Formula, Symmetry, Case, Functional, Remark, Result, observed
Sc2ZrO5, P31m, -, DFT-r2SCAN, -, ΔEf -3.8 eV atom⁻¹, -
Rh2Al2Bi, P3m1, -, r2SCAN+rVV10, -, ΔEf -0.9 eV atom⁻¹, -
h-BN, P63/mmc, -, r2SCAN+rVV10, -, mean atomic volume 9 A^3/atom, volume = 9.04 Å³/atom (diffraction)
K5TbCu8F32, P422, start: r²SCAN, GW (G0W0 from r2SCAN), 4f levels left out, calculated Eg 5.6 eV, -
HgO, F-43m, -, r2SCAN+rVV10, -, net magnetization 0.0 μB/atom, -
Sr3La3AgCo7O21, R3, -, DFT-r2SCAN, -, net magnetization 0.5 μB/atom, -
MoCrC, Pna21, -, DFT-r2SCAN, -, crystallographic density Dx 7.70 g cm⁻³; energy relative to the most stable decomposition products 86 meV per atom; cohesive energy 5.60 eV atom⁻¹; total density of states (TDOS) at EF 0.52 per eV per atom, -
PtIr2O6, P42/mnm, -, DFT-r2SCAN, -, mean atomic volume 11 A^3/atom, -
SnSb2O7, P21/c, -, r2SCAN+rVV10, -, calculated minimum direct band gap 1.24 eV, -
CuAuSe, Cmcm, -, r2SCAN+rVV10, -, mean atomic volume 20 A^3/atom, -
PbNiO3, Fd-3m, "double counting: following, bands: r2scan, kelvin: 600", "r2SCAN+DMFT at 600 K, paramagnetic", -, "energy gap from paramagnetic DMFT 0.0 eV; DMFT mass renormalization 1.02; max. long-lived local moment mz (DMFT, PM phase) 0.00 Bohr magnetons", -
TaPtCu, Pnma, -, DFT-r2SCAN, -, bulk modulus B 229 GPa, -
CoRh3O6, R3, -, r2SCAN+U, -, crystallographic density Dx 7.38 g cm⁻³; energy relative to the most stable decomposition products 48 meV per atom; total density of states (TDOS) at EF 0.33 per eV per atom, -
MgMnScO4, R3m, -, r2SCAN+U, -, crystallographic density Dx 3.95 g cm⁻³; energy relative to the most stable decomposition products 38 meV per atom, -
TiGeNbTe4, Cm, -, r2SCAN+rVV10, -, largest atomic magnetic moment 0.79 Bohr magnetons; saturation magnetization 0.00 T; absolute value of the spin polarization at EF 0.00 %; energy change from FM to the most stable non-FM ordering -42 meV per magnetic atom, -
Fe2WO6, R3m, -, r2SCAN+U, -, bulk modulus B 99 GPa, -
Mo8O21, C2, -, DFT-HSE06, -, net magnetization 0.0 μB/atom, -
FeVSiO5, C2/c, -, r2SCAN+U, -, energy gain of the most stable altermagnetic configuration over the lowest non-altermagnetic one 0.0 meV per magnetic atom, -
LuGaO, Pc, -, DFT-r2SCAN, -, crystallographic density Dx 9.18 g cm⁻³; energy relative to the most stable decomposition products 80 meV per atom; cohesive energy 5.62 eV atom⁻¹; total density of states (TDOS) at EF 0.14 per eV per atom, -
CoZn, P21/m, -, DFT-r2SCAN, -, crystallographic density Dx 8.48 g cm⁻³; cohesive energy 3.09 eV atom⁻¹; total density of states (TDOS) at EF 0.494 per eV per atom, -
Cs2LiCl3, Pnma, -, PBE0, -, ΔEf -2.1 eV atom⁻¹, -
K3OsNb2O9, P-3m1, -, DFT-r2SCAN, -, crystallographic density Dx 5.68 g cm⁻³; energy relative to the most stable decomposition products 1 meV per atom; cohesive energy 5.62 eV atom⁻¹, -
Mo2Te3, P21/m, -, r2SCAN+rVV10, -, largest atomic magnetic moment 0.64 Bohr magnetons; saturation magnetization 0.00 T; absolute value of the spin polarization at EF 0.00 %; energy change from FM to the most stable non-FM ordering -23 meV per magnetic atom, -
KLaTc2O6, Cmmm, -, DFT-HSE06, -, ΔEf -2.2 eV atom⁻¹, -